Calculated properties

InGaAlSb$_3$ in Imm2 by PBEsol → volume 31 Å³/atom
BaPbZr$_2$O$_6$ in P4/mmm, +3% uniaxial strain along [110] by PBEsol → lattice constant a 4.207 Å, lattice constant c 8.292 Å, density 7.054 g/cm³, mean distance to the nearest neighbour 2.249 Å, shortest distance from Pb to its first shell of neighbours 2.913 Å, longest distance from Pb to its first shell of neighbours 3.036 Å
FePd$_3$Co$_3$Al in P-4m2 by PET-OMat-S (machine-learned potential) → elastic constant C44 85.38 GPa
SnS in P6$_3$/mmc by vdW-DF2 → density of states within about 0.2 eV of the Fermi level 0.032 states/eV per atom, shear modulus (Hill average) 21.87 GPa, Young's modulus (Hill average) 56.11 GPa, energy relative to the Pnma structure 96.21 meV/atom; vs experimental value: SnS (Pnma): shear modulus = 23.11 GPa (polycrystal, 97% dense, ultrasonic speeds), Young's modulus = 39.6 GPa (ultrasonic pulse echo)
HfGe2SiO8 in Pmmm, +1.5% uniaxial strain along [001], other dimensions held by HSE06@PBE → calculated band gap 3.4 eV
Ga$_2$Al$_3$P$_3$As$_2$ in Cm, -3% biaxial strain in the (100) plane by LDA → mean electron mass 0.33 m_e
wurtzite CdS by PBE+D3(BJ) → density 4.760 g/cm³, mean distance to the nearest neighbour 2.538 Å, lattice constant a 4.149 Å, lattice constant c 6.760 Å, shortest distance from Cd to another atom 2.538 Å; vs experimental value: density = 4.84 g/cm³ (wurtzite), a = 4.137, c = 6.717 Å (wurtzite)
YSc$_2$N$_3$ in Cmcm, -2.25% uniaxial strain along [010], other dimensions held by r2SCAN → mean electron mass 0.39 m_e
Cd4MgSe5 in I-4m2 by WC → calculated smallest direct gap 0.764 eV
BaCa$_2$Sb$_2$ in P-3m1 by PBE (remark: without LO-TO splitting) → top optical phonon 178 cm-1
Sc2SnO5 in Cmcm by rigid-ion Morse (force field) → lowest optical phonon at the zone centre (negative if imaginary) 113.2 cm⁻¹
Hf$_4$GaAlC$_2$ in P-6m2 by revPBE → calculated band gap 0.0 eV
Ti$_2$NbVSi$_4$ in Pmmm by PBE (remark: without LO-TO splitting) → top optical phonon 407 cm-1
TeMoO6 in P4mm by PBEsol (remark: doubtful) → volume 14 Å³/atom
GaPSe4 in I-4, -1.2% biaxial strain in the (001) plane by PBE → volume 28 Å³/atom
WMo$_2$S$_6$, isolated sheet, +2.4% biaxial strain in its plane by rev-vdW-DF2 → calculated smallest direct gap 1.534 eV